First-principles data

compound & symmetry & case & expt. & functional & result \\
\hline
MnSO₄ & Cmcm, orthorhombic & - & - & r2SCAN+U & calculated least direct gap 5.03 eV \\
MgPb & R3̄m, rhombohedral & - & - & r2SCAN & volume 26.0 Å³ per atom \\
KSnSb & P6₃mc, hexagonal & - & band gap = 0.54 eV (powder, diffuse reflectance) & HSE06 & calculated band gap 0.78 eV \\
Zr₂Pd₂In & P4/mbm, tetragonal & - & - & r2SCAN & volume 19.3 Å³ per atom \\
Pb2FeWO6 & P21/c & - & - & r2SCAN+rVV10 & volume 12.6 Å³ per atom \\
Li₂NiMn₃O₈ & R3̄m, rhombohedral & - & LiNi0.5Mn1.5O4 (cation-ordered cubic spinel, P4332): saturation moment per atom = 0.4571 μB (powder, 2 K, VSM magnetization isotherm) & r2SCAN+rVV10 & net magnetic moment 0.50 μB per atom \\
ScCr₃S₆ & R3̄, rhombohedral & - & - & r2SCAN+rVV10 & net magnetic moment 0.00 μB per atom \\
Ni₂BeSi₂ & P3̄m1, trigonal & - & - & PBEsol & volume 11.2 Å³ per atom \\
wurtzite BeO & P6₃mc, hexagonal & - & band gap = 10.5 eV (300 K, average over anisotropy) & BEEF-vdW & calculated band gap 7.57 eV \\
PbICl & Pnma & - & - & r2SCAN & formation energy -1.07 eV per atom \\
CaGaAlSe₄ & I4̄, tetragonal & - & - & HSE06 & formation energy -1.22 eV per atom \\
BPH₃F₅ & P1̄, triclinic & - & - & r2SCAN+D4 & formation energy -1.93 eV per atom \\
ε-Mn₄N & - & - & - & PBE & calculated band gap 0.00 eV \\
CuCdO2Br & Cmcm & - & - & r2SCAN+rVV10 & calculated least direct gap 1.09 eV \\
Fe₂OBr₄ & C2/m, monoclinic & - & - & r2SCAN+rVV10 & density 3.72 g/cm³; energy above competing phases 86 meV/atom; cohesive energy 3.50 eV/atom \\
NaH4BO4 & P2 & - & NaH4BO4 (triclinic, P-1): density = 1.91 g/cm³ (specific gravity) & r2SCAN+rVV10 & density 2.02 g/cm³; energy above competing phases 39 meV/atom; cohesive energy 4.43 eV/atom \\
HgP₂ & Pna2₁, orthorhombic & - & - & r2SCAN+rVV10 & formation energy 0.00 eV per atom \\
Hf5Si3 & P63/mcm & compare: mixture & - & RPBE against the same mixture & energy in RPBE above the mixture of its competing phases 35 meV per atom \\
CaLu₂H₆ & I4/mmm, tetragonal & - & - & r2SCAN & formation energy -0.70 eV per atom \\
CsLiS & P4/nmm, tetragonal & - & - & r2SCANh & formation energy -1.40 eV per atom \\
ordered MnBr₁.₅Cl₁.₅ & R3, rhombohedral & - & - & r2SCAN+rVV10 & formation energy -1.15 eV per atom \\
AgVCl₆ & Fddd, orthorhombic & - & - & r2SCAN+rVV10 & largest atomic moment 0.97 μB; magnetisation 0.00 T; lead of parallel spins over the best other order -31 meV per magnetic atom \\
HfZr₂Se₂S₄ & P3̄m1, trigonal & - & - & r2SCAN+rVV10 & formation energy -1.71 eV per atom \\
K₅Th₂F₁₃ & Cmc2₁, orthorhombic & - & - & r2SCAN & net magnetic moment 0.00 μB per atom \\
Ba₄PbTe₄S & R3m, rhombohedral & - & - & HSE06 & calculated band gap 2.37 eV \\
Ba₆Cr₅Ge₅O₂₄ & I4₁/a, tetragonal & - & - & r2SCAN+U & volume 13.5 Å³ per atom \\
SrBiO2Cl & Cmmm & - & SrBiO2Cl (Cmcm): band gap = 3.5 eV (powder) & r2SCAN & calculated band gap 3.30 eV \\
Ca₄Sb₃ & I4̄3d, cubic & no spin & - & r2SCAN+rVV10 & volume 29.9 Å³ per atom \\
Mg₅Ni₂Mn₅O₇ & P4/mmm, tetragonal & - & - & r2SCAN & volume 10.6 Å³ per atom \\
Fe₆AlSi & P4/mmm, tetragonal & - & - & PBE & formation energy -0.25 eV per atom \\
(PCl₃)(POBr₃) & P1̄, triclinic & - & - & r2SCAN+D4 & density 2.71 g/cm³; energy above competing phases 29 meV/atom \\
SrWO₄ & Cmcm, orthorhombic & - & - & r2SCAN & net magnetic moment 0.00 μB per atom \\